- Cs2ClBr (P4/mmm, #123), +3% biaxial strain in the (001) plane: r2SCAN meta-GGA harmonic average of the effective mass of holes over crystal directions 1.215 mₑ, E_strained − E_unstrained 7.043 meV/atom, average of the two in-plane principal stresses (tension taken as positive) 1.046 GPa
- Sr2CuCoO6 (P4/mmm, #123), -2% uniaxial strain along [100]: DFT (PBEsol) lattice constant c 7.668 angstrom, theoretical density 5.966 g/cm³, mean nearest-neighbour distance 2.024 angstrom, shortest bond length from Cu to its first coordination sphere 1.868 angstrom, maximum first-shell bond length around copper 1.993 angstrom, average lateral strain 0.654 %
- WReO6 (P4/mmm), +3% uniaxial strain along [001]: DFT (PBEsol) average volume per atom 13.9 Å³/atom
- ZrMoS4 (P-6m2, #187): GFN1-xTB (tight binding) (remark: doubtful: it relaxed to a cell whose proportions differ from the given one's by over 8%) softest optical mode frequency at q = 0 (negative if unstable) 25.06 cm^-1
- BaZnFeH6 (F-43m, #216): SevenNet-0 (machine-learned potential) softest optical mode frequency at q = 0 (negative if unstable) -576.2 cm^-1
- EuPt2CP (Cmcm, #63): PBE+U cell parameter a 4.117 angstrom, unit-cell edge length b 11.59 angstrom, lattice constant c 7.121 angstrom
- Ni4AgPdSn2 (R3m, #160): DFT-LDA (remark: doubtful: it includes the strain energy of another functional's geometry) formation energy -0.07 eV atom⁻¹
- ScInGaN3 (C2/m, #12): PBEsol0 (remark: doubtful: it includes the strain energy of another functional's geometry) energy difference ΔE with respect to the Imm2 ordered configuration -8.160 meV/atom
- NiPtAg2Ru4 (P4/mmm, #123), on the lattice of NiPtAg2Cu4: r2SCAN meta-GGA near-Fermi-level density of states (DOS, window half-width ≈ 0.4 eV) 1.182 states/eV per atom
- hexagonal Mg2Ni (P6_222, #180), +1.5% biaxial strain in the (10-10) plane, other dimensions held: EAM (force field) E_strained − E_unstrained 3.298 meV/atom, average of the two in-plane principal stresses (tension taken as positive) 1.747 GPa
- D023 ZrAl3: DFT (PBEsol) cell parameter a 3.986 angstrom, lattice constant c 17.19 angstrom, theoretical density 4.187 g/cm³, mean nearest-neighbour distance 2.820 angstrom; vs experimental value: a = 4.016, c = 17.32 Å (tetragonal), density 4.1 g/cm³ (tetragonal)
- GeSi3 (Pmm2), at 3 GPa: Tersoff (force field) average volume per atom 20.0 Å³/atom
- GaAl2N3 (P3m1, #156), -2% biaxial strain in the (0001) plane: PBE0@PBE calculated minimum vertical band gap 4.814 eV; vs experimental value: GaAl2N3 (alloy, P63mc): band gap 4.87 eV (film, optical transmittance and reflectance)
- Zr3S2Se4 (P-3m1): PBE+D3(BJ) theoretical density 5.136 g/cm³, mean nearest-neighbour distance 2.627 angstrom, cell parameter a 3.703 angstrom, lattice constant c 17.80 angstrom, ⟨dNN⟩ (Zr site, 6-fold coordination) 2.643 angstrom
- NaH2PO3Te (Cm, #8): MACE-MPA-0 (machine-learned potential) (remark: doubtful: it relaxed to a cell whose proportions differ from the given one's by over 8%) G_VRH 11.45 GPa, aggregate Young's modulus Y (VRH) 28.71 GPa, Hill-averaged Poisson ratio 0.254, vL (polycrystal) 3.445 km s⁻¹, polycrystalline transverse sound velocity 1.979 km s⁻¹, θD^el 257.4 K
- Co2Ag3 (R-3m): MACE-MPA-0 (machine-learned potential) average volume per atom 15.3 Å³/atom